DFT results

| crystal | symmetry | case | experiment | functional | remark | V/N [Å3/atom] |
|---|---|---|---|---|---|---|
| Mo2C | Pnma | - | - | PET-OMat-S (machine-learned potential) | - | 12.5 |
| HfNi4Au | F-43m | - | - | SevenNet-l3i5 (machine-learned potential) | - | 13.2 |
| La2Sb2Te3 | R-3m | - | - | r2SCAN+rVV10 | doubtful | 32.7 |
| Ge$_{4}$H$_{11}$NO$_{2}$Te | #31 | - | - | rVV10 | - | 15.0 |
| monoclinic Pt$_{3}$Si | - | under biaxial strain of -2% in the (100) plane | - | r²SCAN | - | 14.7 |
| rutile-type palladium(II) fluoride | #136 | - | volume = 13.87 Å³/atom (diffraction) | WC | - | 13.4 |
| Pt$_{4}$Au$_{3}$Sn | #139 | - | - | r²SCAN | - | 16.6 |
| CsKBa2Sb2 | P-6m2 | - | - | SevenNet-l3i5 (machine-learned potential) | - | 41.2 |
| MgCdBe$_{2}$Se$_{4}$ | #156 | - | - | r2SCANh | - | 22.0 |
| AgCu | R-3m | - | - | MACE-MPA-0 (machine-learned potential) | - | 15.2 |
| W2C | P-31m | +2% biaxial strain in the (11-20) plane | - | mBEEF | - | 12.5 |
| Zr$_{2}$WGe$_{2}$ | #127 | - | - | HSE12s | - | 17.6 |
| tetragonal Cs2RuCl5Br | I4mm | -0.75% [100] uniaxial strain | - | PET-OMat-S (machine-learned potential) | - | 33.1 |
| indium(I) selenide (In$_{2}$Se) | #194 | - | - | SevenNet-0 (machine-learned potential) | - | 27.9 |
| nevskite (bismuth monoselenide) | - | uniaxially strained by -0.75% along [1$\bar{1}$00] | unstrained BiSe (Fm-3m): volume = 26.87 Å³/atom (diffraction) | rVV10 | - | 31.0 |
| Ca$_{3}$Zn$_{2}$As$_{4}$ | #12 | - | - | SOGGA | - | 21.3 |
| niobium disulfide (NbS$_{2}$) | #166 | - | - | rVV10 | - | 20.4 |
| CoGaAl | #131 | uniaxially strained by +1% along [001] | - | MACE-MPA-0 (machine-learned potential) | - | 14.8 |
| LaRhGa$_{4}$Si$_{2}$ | #123 | - | - | PET-MAD-S 1.6 (machine-learned potential) | - | 18.0 |
| SrPdP | #194 | - | - | vdW-DF-cx | - | 21.8 |
| ZrTiSe$_{2}$S$_{2}$ | #10 | under biaxial strain of +0.75% in the (100) plane | - | HSE06+D3 | - | 23.0 |
| Ga$_{3}$Al$_{3}$As$_{2}$Sb$_{4}$ | #156 | under biaxial strain of -2.4% in the (10$\bar{1}$0) plane | - | r²SCAN | - | 26.3 |
| NaC$_{9}$H$_{7}$O$_{7}$ | #2 | - | volume = 10.08 Å³/atom (296 K, diffraction) | GGA-PBEsol | - | 10.1 |
| Fe$_{3}$Zn$_{2}$Sn | #164 | - | - | PET-OMat-S (machine-learned potential) | - | 13.6 |
| MgHg$_{4}$Zn$_{2}$S$_{7}$ | #44 | - | - | SG4 | - | 23.1 |
| NbVO$_{4}$ | #26 | - | - | HSE | - | 12.3 |
| TaNi$_{7}$ | #225 | uniaxially strained by -3% along [110] | - | EAM (force field) | - | 11.3 |
| SnGe$_{4}$Si | #156 | - | - | r²SCAN | - | 24.2 |
| Fe$_{4}$Mn$_{8}$In$_{3}$Ga | #221 | - | - | MACE-MPA-0 (machine-learned potential) | - | 14.2 |
| Cu$_{9}$In$_{2}$Ge | #123 | under biaxial strain of +1% in the (110) plane | - | HSE | - | 13.9 |
| BaCa2Cu2In2 | R-3m | - | - | GGA-PBEsol | - | 28.2 |
| Ca$_{3}$Nb$_{2}$O$_{8}$ | #166 | - | - | GGA-PBEsol | - | 14.2 |